DFT results

- LiK$_{2}$BiCl$_{6}$ (lithium potassium bismuth chloride) in #146: hybrid DFT (HSE06) calculated bandgap energy 4.76 eV
- intermetallic Au$_{3}$Sn in #59: MS-B86bl atomic volume 18.6 Å3/atom
- φ-AgIn2 in I4/mcm: r²SCAN+rVV10 atomic volume 22.1 Å3/atom; vs experiment: volume 22.17 Å³/atom (diffraction)
- GeSi2 in I41/amd, +0.8% biaxial strain in the (001) plane: DFT (PBEsol) atomic volume 21.0 Å3/atom